DFT results

Task: estimate the HSE06@PBE result for a free-standing 2D crystal of ordered GaSe₀.₅S₀.₅ (space group R3m) (4 monolayers) (remark: doubtful).
Answer: CBM depth below vacuum 4.41 eV

Q: What does DFT (PBE) give for the (112̄0) O3-CoNaO₂ surface (space group R3̄m) (5.9 Å slab)?
A: The CBM depth below vacuum is 3.38 eV.

Q: What does PBE+D3(BJ) give for a free-standing 2D crystal of CO₂Ti₂ (space group I4̄m2) (2 monolayers)?
A: The CBM depth below vacuum is 5.71 eV.

Q: What does DFT-LDA give for a free-standing 2D crystal of α-GeSe (space group Pnma) (3 monolayers)?
A: The CBM depth below vacuum is 3.94 eV.
Experimentally, GeSe (Pnma) has an electron affinity of 4.27 eV (ionisation energy less the band gap).

Q: What does DFT-LDA give for the (100) tetragonal FOY surface (9.5 Å slab)?
A: The CBM depth below vacuum is 1.53 eV.

Q: What does DFT (r2SCAN) give for the (112̄0) ordered Mg₀.₅Cd₀.₅S surface (space group R3m) (8.1 Å slab)?
A: The CBM depth below vacuum is 3.64 eV.

Q: What does r2SCAN+rVV10 give for a free-standing 2D crystal of BiSbTe₃ (space group R3m) (1 monolayer) (remark: doubtful)?
A: The CBM depth below vacuum is 4.24 eV.

Task: estimate the vdW-DF-cx result for the (101̄0) hexagonal GaN surface (8.3 Å slab).
Answer: CBM depth below vacuum 4.15 eV
When the (10-10) surface of GaN (P63mc) is measured, the electron affinity is 4.06 eV ((10-10) face, scanning tunnelling spectroscopy in vacuum).

Q: What does DFT-LDA give for Se substituting for Cl (Se_{Cl}) in a sheet of aluminum chloride AlCl₃ (+1% in-plane biaxial strain, 4.17% Se doping)?
A: The CBM depth below vacuum is 6.30 eV.

Q: What does DFT-LDA give for the (112̄0) CGe₃ surface (space group P3m1) (7.3 Å slab)?
A: The CBM depth below vacuum is 4.23 eV.

Task: estimate the HSE06@PBE result for the (010) ordered Mg₀.₂₅Zn₀.₇₅O surface (space group Amm2) (11.9 Å slab) (remark: doubtful: the k-points may have missed a band edge, or a crossing of bands).
Answer: CBM depth below vacuum 6.10 eV

Task: estimate the vdW-DF2 result for the (112̄0) AsGaInSb surface (space group R3m) (6.5 Å slab).
Answer: CBM depth below vacuum 4.52 eV

Q: What does HSE06@PBE give for a free-standing 2D crystal of hafnium zirconium selenide Hf₂ZrSe₆ (space group R3̄) (2 monolayers)?
A: The CBM depth below vacuum is 4.72 eV.

Q: What does r2SCAN+rVV10 give for the (112̄0) ordered Sn₀.₂₅Ge₀.₇₅ surface (space group R3m) (4.2 Å layer with hydrogen surface passivation)?
A: The CBM depth below vacuum is 3.31 eV.

Q: What does PBE+D3(BJ) give for the (110) surface plane of potassium sodium selenide KNaSe (space group F4̄3m) (5.2 Å slab)?
A: The CBM depth below vacuum is 0.97 eV.

Q: What does DFT-LDA give for the (10-11) surface of BaCd2Sb2 (space group P-3m1) (7.3 Å film)?
A: The CBM depth below vacuum is 3.14 eV.

Q: What does PBE+D3(BJ) give for the (112̄0) Al₅As₃PSb surface (space group R3m) (8.1 Å slab)?
A: The CBM depth below vacuum is 4.17 eV.

Task: estimate the hybrid DFT (HSE06) result for Te substituting for S (Te_{S}) in a sheet of GeS (substitution level 1/16).
Answer: CBM depth below vacuum 3.01 eV

Q: What does DFT (PBEsol) give for a neutral vacancy on the W sublattice (V_{W}) in a sheet of ordered Mo₀.₅W₀.₅S₂ (calculated in a cell of 36 atoms)?
A: The CBM depth below vacuum is 5.49 eV.

Q: What does hybrid DFT (HSE06) give for a free-standing 2D crystal of Sb₆Se₂Te₇ (space group C2/m) (2 monolayers)?
A: The CBM depth below vacuum is 4.35 eV.

Task: estimate the DFT (PBE) result for the (001) ordered Sc₀.₈In₀.₂N surface (space group I4/m) (4.5 Å slab).
Answer: CBM depth below vacuum 2.41 eV

Q: What does DFT (PBEsol) give for the (110) surface of LiI (space group Fm-3m) (6.3 Å film)?
A: The CBM depth below vacuum is 2.24 eV.
In experiments on LiI (Fm-3m), the electron affinity is 1.4 eV.

Task: estimate the optB88-vdW result for the (100) ordered Zr₀.₅Ti₀.₅O₂ surface (space group Pmn2₁) (3.9 Å slab).
Answer: CBM depth below vacuum 3.56 eV

Task: estimate the MS2 result for the (010) ordered Sn₀.₂₅Ge₀.₇₅Te surface (space group Cm) (6.3 Å slab).
Answer: CBM depth below vacuum 4.37 eV